First-principles data

formula, symmetry, system, functional, remark, result, measured
SnS2, Fd-3m, -2.4% uniaxial strain along [001], LDA+SOC, -, calculated smallest direct gap 1.035 eV, "unstrained SnS2 (CdI2 type, P-3m1): smallest direct gap = 2.88 eV (single crystal, forbidden direct transitions, optical absorption)"
TaPt2Cu intermetallic, "Pmmm, no. 47", -, OFR2, -, density of states within about 0.2 eV of the Fermi level 0.454 states/eV per atom; mean Fermi velocity 6.045 10⁵ m/s, -
Cs3K2AgSb2 (cesium potassium silver antimonide), "R-3m, no. 166", ε_biax = -3% in the (0001) plane, r2SCAN, -, "energy relative to the unstrained cell 10.03 meV/atom; mean in-plane stress, positive in tension -1.357 GPa", -
Mg2HfTiN4 (magnesium hafnium titanium nitride), "P2/m, no. 10", [001] axis strained uniaxially by +1.5%, PBEsol, -, "energy relative to the unstrained cell 2.979 meV/atom; uniaxial stress, positive in tension 6.249 GPa", -
cesium niobate, "R3m, no. 160", -, r2SCAN, -, volume 15.4 Å³/atom, CsNbO3 (P21/c): volume = 18.67 Å³/atom (diffraction)
VRh intermetallic, "Pmma, no. 51", -, r2SCAN, -, volume 13.4 Å³/atom, VRh (P4/mmm): volume = 13.58 Å³/atom (diffraction)
TiV2RuN4 (titanium vanadium ruthenium nitride), "P-3m1, no. 164", -, r2SCAN-L, -, calculated band gap 0.00 eV, -
Sn3SSe5, "P3m1, no. 156", with the lattice vectors of Pt3SSe5, rVV10, without LO-TO splitting, highest zone-center phonon frequency 290 cm-1, -
GaAuBi2 intermetallic, "R3m, no. 160", 1.5 GPa, PBEsol, -, volume 30.6 Å³/atom, -
ScZrZn intermetallic, "P4/nmm, no. 129", with the lattice vectors of ScZrAl, PBEsol, -, resistivity from phonons at 300 K (in the basal plane) 50.72 μΩ cm; resistivity from phonons at 300 K (along c) 106.5 μΩ cm; electron-phonon coupling constant λ 0.598; electrons' mean free path at 300 K 2.195 nm, -
Al4TeS5, "P1, no. 1", -, r2SCAN, -, formation energy -1.11 eV/atom, -
Ca2Pd3Si (calcium palladium silicide), "R-3m, no. 166", ε_biax = +2% in the (11-20) plane, PET-OMat-S (machine-learned potential), -, lowest optical phonon at the zone centre (negative if imaginary) 78.89 cm⁻¹, -
Mg4Nb2O9 (magnesium niobium oxide), "P6_3/m, no. 176", -, r2SCAN+D3(BJ), -, mean electron effective mass 1.18 m_e, -
Li2CdSnBr6, R3, -, PBEsol, -, elastic constant C13 18.62 GPa; elastic constant C33 38.11 GPa; elastic constant C44 11.06 GPa; Poisson's ratio (Hill average) 0.329; longitudinal speed of sound in a polycrystal 2.936 km/s; transverse speed of sound in a polycrystal 1.481 km/s, -
Si7C, P-4m2, -0.5% biaxial strain in the (001) plane, HSE06, doubtful, calculated smallest direct gap 0.279 eV, -
Ag2CdZn3Al2S8, P1, -, PBEsol, -, hole mass (harmonic mean over directions) 0.604 m_e; shear modulus (Hill average) 25.21 GPa; Young's modulus (Hill average) 67.85 GPa; highest zone-centre vibration of the computed cell 442.0 cm⁻¹; Poisson's ratio (Hill average) 0.346; longitudinal speed of sound in a polycrystal 5.040 km/s, -
C15 NbCr2, -, ε_biax = +0.5% in the (001) plane, MACE-MPA-0 (machine-learned potential), -, "energy relative to the unstrained cell 0.543 meV/atom; mean in-plane stress, positive in tension 1.240 GPa", -
germanium, "Ia-3, no. 206", -, HISS, -, volume 20.7 Å³/atom, "Ge (Fd-3m): volume = 22.64 Å³/atom (298 K, diffraction)"
Ga2Al2N3As, Cmm2, on the lattice of Ga2Al2N3P, PBEsol, -, lowest optical phonon at the zone centre (negative if imaginary) 132.6 cm⁻¹, -
BiSbSeTe2, "C2/m, no. 12", -, r2SCAN+D3(BJ), -, mean electron effective mass 0.11 m_e, -
TiCoAl2 intermetallic, "P4/mmm, no. 123", -, PBEsol, -, formation energy -0.50 eV/atom, -
tetragonal scheelite BiVO4, I41/a, -1% uniaxial strain along [001], HSE06, -, calculated band gap 3.26 eV, -
Na4H4TeS3, "P1, no. 1", -, r2SCAN, -, bulk modulus 22 GPa, -
TaNbN2 (tantalum niobium nitride), "Pmm2, no. 25", -, PBEsol, -, lowest optical phonon at the zone centre (negative if imaginary) 208.8 cm⁻¹, -